According to r²SCAN, Zr₃Ga (Pm-3m, cubic) has a mean atomic volume of 20.5 Å³ per atom.
At the r²SCAN level, CaAg₂ (Imma, orthorhombic) shows a mean atomic volume of 23.0 Å³ per atom. As measured, CaAg2 (Imma) has a volume of 23.05 Å³/atom (diffraction).
According to r²SCAN0, thortveitite (Sc₂Si₂O₇) (C2/m, monoclinic) has a mean atomic volume of 11.3 Å³ per atom. Experiment gives it a volume of 11.47 Å³/atom (diffraction).
According to r²SCAN, Pt₂InSb (P-6m2, hexagonal) has a mean atomic volume of 20.4 Å³ per atom.
At the r²SCAN level, Na3CdRh8O16 (Pm) shows a mean atomic volume of 10.6 Å³ per atom.
According to r²SCAN, Pd₄Au₃Zn (P4/mmm, tetragonal) has a mean atomic volume of 15.8 Å³ per atom.
According to r²SCAN, Ca₃Os₄Si₄ (I-43m, cubic) has a mean atomic volume of 18.7 Å³ per atom.
According to r²SCAN, LaNi₂Si (R-3m, rhombohedral) has a mean atomic volume of 17.3 Å³ per atom. In the lab, it shows a volume of 17.63 Å³/atom (293 K, diffraction).
According to r²SCAN+rVV10, Cd₃₁Be₈RuTe₄₀ (P1, triclinic) has a mean atomic volume of 31.6 Å³ per atom.
According to r²SCAN, InGaO₂ (Pbca, orthorhombic) has a mean atomic volume of 14.9 Å³ per atom.
At the r²SCAN level, hexagonal GdInO₃ shows a mean atomic volume of 14.4 Å³ per atom. As measured, it has a volume of 14.27 Å³/atom (273 K, diffraction).
At the r²SCAN+U level, Mg₂₄CdZn₄Ni₃O₃₂ (I4/mmm, tetragonal) shows a mean atomic volume of 9.5 Å³ per atom.
According to r²SCANh, YGa₁₅Al₁₆As₃₂ (I-42m, tetragonal) has a mean atomic volume of 23.0 Å³ per atom.
At the r²SCAN level, Co₂ZnGe (Fm-3m, cubic) shows a mean atomic volume of 11.5 Å³ per atom.
At the r²SCAN+rVV10 level, NpAsTe (P2₁/m, monoclinic) shows a mean atomic volume of 26.0 Å³ per atom.
According to r²SCAN, AgHg₂GaSe₄ (I-42m, tetragonal) has a mean atomic volume of 27.2 Å³ per atom.